PET-MAD-S 1.6 (machine-learned potential) run on AgBi2F8 (C2/m) finished: softest optical mode frequency at q = 0 (negative if unstable) = 51.72 cm-1
PBEsol run on CuInSn (R-3m, No. 166) finished: bulk modulus B0 = 63 GPa
PBEsol run on ordered Mg0.2Cd0.4Zn0.4O (I-4m2, No. 119) finished: k at 193 nm = 0.623
PBEsol run on ordered Sc0.2In0.6Al0.2N (Imm2, No. 44), +3% (001) biaxial strain finished: computed band gap Eg = 0.6 eV
PBEsol run on La2NP (P4/nmm, No. 129) finished: electronic density of states near the Fermi level (within about 0.2 eV) = 0.164 states/eV per atom
SevenNet-l3i5 (machine-learned potential) run on Cd2O8Zr3 (C2/m, No. 12) finished: volume per atom = 15 A^3/atom
HSE06 run on Zn5HgS6 (P1), on the lattice of Zn5HgSe6 finished: computed band gap Eg = 2.3 eV
HSE06 run on AlH6Rh (R-3m, No. 166) finished: electronic density of states near the Fermi level (within about 0.2 eV) = 0.089 states/eV per atom
DD-RSH-CAM run on cadmium orthogermanate (I4/mmm, No. 139) finished: onset of the high-absorption region (α ≥ 10/μm) = 4.353 eV, reflectivity at 589 nm = 11.20 %, refractive index at 589 nm = 2.006, k at 589 nm = 0.000, refractive index at 193 nm = 2.145, k at 193 nm = 0.617
HSE06 run on ordered In0.5Al0.5Te (I-42d, No. 122) finished: volume per atom = 34 A^3/atom
MACE-MPA-0 (machine-learned potential) run on Ce2S2Te (I4/mmm, No. 139) finished: elastic stiffness coefficient c44 = 0.46 GPa, Poisson's ratio from the Hill-averaged bulk and shear moduli = 0.391
RPA@PBEsol run on CoMnNi4 (Pm, No. 6) (remark: doubtful: it includes the strain energy of another functional's geometry) finished: formation energy per atom = 0.0 eV per atom
PBEsol run on Ca2Au4GaGe3 (P-4m2) finished: volume per atom = 20 A^3/atom
rVV10 run on C4H12Si (Pnma) finished: electron effective mass m* = 0.58 m_e
HSE06 run on ordered Sn0.5Ge0.5Se (Pmn21, No. 31), ε = +1% along [100], all other strain components zero finished: computed Eg^dir = 1.364 eV
PBEsol run on In4La2RhSi2 (I4/mmm, No. 139) finished: bulk modulus B0 = 79 GPa
MACE-MPA-0 (machine-learned potential) run on Co4Ga3Mg (P4/mmm, No. 123) (remark: without LO-TO splitting) finished: ω_max(Γ) = 337 cm-1
PET-MAD-S 1.6+D3(BJ) (machine-learned potential) run on Hg2S7Zn5 (I-4m2, No. 119) finished: volume per atom = 21 A^3/atom
r2SCAN run on F4GaH2K3 (C2/m, No. 12) finished: formation energy per atom = -2.1 eV per atom
HSE06+D3 run on ruthenium tetroxide (C2/c, No. 15), at 3 gigapascals finished: distance from Ru to its farthest first-shell neighbor = 1.668 angstrom, (V − V0)/V0 = -15.89 %
SevenNet-l3i5 (machine-learned potential) run on Al5Co2Ni2Ru (P4mm, No. 99) finished: softest optical mode frequency at q = 0 (negative if unstable) = 70.97 cm-1
HSE06 run on BiRhSe (P213, No. 198), at 3 gigapascals finished: cell length a = 6.242 angstrom, volumetric mass density = 10.67 g/cm^3, avg. NN distance rNN = 2.566 angstrom, shortest Se–neighbor distance in the first coordination shell = 2.517 angstrom, distance from Se to its farthest first-shell neighbor = 2.713 angstrom, (V − V0)/V0 = -2.373 % [observed: BiRhSe (P213) at ambient pressure: a = 6.283 Å; BiRhSe (pyrite type, P213) at ambient pressure: density = 10.47 g/cm³ (298 K, ordered, X-ray density)]
AM05 run on As2CLi2 (I4/mmm, No. 139) finished: computed band gap Eg = 0.7 eV
r2SCAN run on alpha-vanadium pentoxide (Pmmn, No. 59) finished: distance from V to its farthest first-shell neighbor = 2.031 angstrom